Simulation summary

PBE+D3(BJ) gives Ca4PSbO (I4mm) (+0.8% biaxial strain parallel to (001)) a volume of 23.7 Å³ per atom.

r2SCAN+rVV10 predicts that body-centered cubic W has a volume of 15.8 Å³ per atom. When it is measured, the volume is 15.85 Å³/atom (298 K, diffraction).

vdW-DF-cx predicts that wurtzite InN (P63mc) has a volume of 15.6 Å³ per atom. Measurements on InN (P63mc) find a volume of 15.39 Å³/atom (diffraction).

DFT-PBEsol predicts that Hf3SiO8 (P2/m) (at a pressure of 8 GPa) has a volume of 10.9 Å³ per atom.

MACE-MPA-0+D3(BJ) (machine-learned potential) gives Ba2PbSnO6 (Fm-3m) a volume of 15.2 Å³ per atom.

DFT-PBE gives calcite-type NiCO3 (FM state) a volume of 9.2 Å³ per atom. As measured, NiCO3 (R-3c) has a volume of 9.05 Å³/atom (diffraction).

DFT-PBEsol gives T-La2CuO4 (I4/mmm) a volume of 13.2 Å³ per atom. Experimentally, La2CuO4 (Cmce) has a volume of 13.58 Å³/atom (diffraction).

PET-OMat-S (machine-learned potential) predicts that GeCPb6 (Cm) has a volume of 30.8 Å³ per atom.

DFT (LDA) predicts that CsKCa2Sb2 (Pmmm) has a volume of 42.3 Å³ per atom.

PET-OMat-S (machine-learned potential) gives ZnCd3Se4 (R-3m) a volume of 22.6 Å³ per atom.

r2SCAN+D3(BJ) predicts that B2NP (Cmm2) (at a pressure of 1 GPa) has a volume of 12.4 Å³ per atom.

PBE+D3(BJ) gives SbVSe4 (P-6m2) (FM state) a volume of 22.3 Å³ per atom.

DFT (r2SCAN) gives Mo3TiN2 (Imm2) a volume of 11.9 Å³ per atom.

PBE+U gives MnCaCO4 (Ccc2) a volume of 15.0 Å³ per atom.

DFT-PBEsol predicts that VTi2CrC4 (C2/m) (+1.6% biaxial strain parallel to (100)) has a volume of 9.3 Å³ per atom.

SevenNet-l3i5 (machine-learned potential) predicts that GeSi2 (C2/m) (+1.5% uniaxial strain along [100]) has a volume of 21.6 Å³ per atom.